In4Pd3Au [P3m1, No. 156] by PBEsol -> mean atomic volume 19 A^3/atom
rock-salt CsCl [Fm-3m], at 4 GPa by LAK -> mean atomic volume 36 A^3/atom; vs expt.: CsCl (Fm-3m) at ambient pressure: volume = 43.24 Å³/atom (diffraction)